Computed values

formula & symmetry & case & observed & functional & remark & result \\
\hline
SiGe & #187 & Bi replacing Ge (Bi$_\text{Ge}$), +0.8% (0001) epitaxial strain, dopant fraction 1/18 & - & GGA-PBEsol & - & substitution energy E$_{sub}$ 1.33 eV \\
Cd$_{3}$Ga$_{2}$GeO$_{8}$ & #8 & - & - & SevenNet-0 (machine-learned potential) & - & cell volume per atom 12.7 Å³/atom \\
PdSe$_{2}$(001) & #205 & slab thickness = 9.5 Å & - & GGA-PBEsol & doubtful & density of states within about 0.2 eV of the Fermi energy 0.442 states/eV per atom \\
Na$_{3}$In$_{2}$CoO$_{6}$ & #12 & - & - & r2SCAN meta-GGA & - & a 5.427 Å; lattice parameter b 9.398 Å; c-axis length 5.654 Å; crystallographic density D$_{x}$ 5.512 g/cm^3; mean nearest-neighbour distance 2.104 Å; β (conventional cell) 108.6 deg \\
WC-type MoN & P-6m2 & (11-20) surface, 10.1 Å film & - & GGA-PBE & - & γ$_{surf}$ 1.85 J m⁻² \\
ilmenite NiTiO$_{3}$ & #148 & In replacing Ni (In$_\text{Ni}$), 1 out of 8 & - & GGA-PBEsol & not the ground state & substitution energy E$_{sub}$ -1.22 eV \\
BaSrZnAs$_{2}$ & #156 & - & - & GGA-PBEsol & without LO-TO splitting & highest Γ-point phonon frequency 193 cm⁻¹ \\
MgCu2-type SrAl2 & Fd-3m & neutral Sr-on-Al antisite, 48-atom cell, Sr-rich & - & r2SCAN meta-GGA & doubtful & defect formation enthalpy ΔH$_{f}$ 1.07 eV \\
Li2MnV3O8 & R3 & neutral O vacancy (next to 1 Mn and 3 V), 28-atom cell, from the pure elements & - & GGA-PBE & - & defect formation enthalpy ΔH$_{f}$ 4.81 eV \\
ScBiSb$_{2}$Te$_{6}$ & #8 & - & - & HSE06 hybrid DFT & - & theoretical minimum vertical band gap 0.912 eV \\
L10 NiFe(101) & #123 & slab thickness = 12.1 Å & - & GGA-PBEsol & - & γ$_{surf}$ 2.52 J m⁻² \\
BN & #187 & 2D slab, 3-layer slab & BN (P-6m2): optical gap 6.1 eV (film, 1 layer, 10 K, deep-UV reflectance and photoluminescence) & HSE06 hybrid DFT & - & theoretical band-gap energy 5.74 eV \\
orthorhombic CuSe$_{2}$ & - & - & volume 20.40 Å³/atom (diffraction) & GGA-PBE & - & cell volume per atom 20.1 Å³/atom \\
B$_{3}$As$_{2}$Sb(11-20) & #156 & slab thickness = 5.2 Å & - & revTPSS & doubtful: it includes the strain energy of another functional's geometry & γ$_{surf}$ 1.28 J m⁻² \\
GaAl$_{5}$P$_{2}$As$_{4}$ & #8 & - & - & MACE-MPA-0+D3(BJ) (machine-learned potential) & - & cell volume per atom 21.8 Å³/atom \\
Ta$_{2}$Se$_{5}$ & #12 & - & - & SCAN & - & density of states within about 0.4 eV of the Fermi energy 0.401 states/eV per atom \\